Task: estimate the HSE03 result for monoclinic PbCu<sub>2</sub>O<sub>2</sub> (C2/c).
Answer: calculated E<sub>g</sub>^dir 1.538 eV
Experimentally, it has a band gap of 1.7 eV (powder, optical measurement).

Task: estimate the HSE06@PBE result for InAlP2 (P3m1).
Answer: calculated E<sub>g</sub>^dir 2.030 eV
In experiments on Al0.5In0.5P (alloy, F-43m), the smallest direct gap is 2.61 eV (film, 6e+17 carriers per cm³, p-type cladding layer in laser structure, photoreflectance).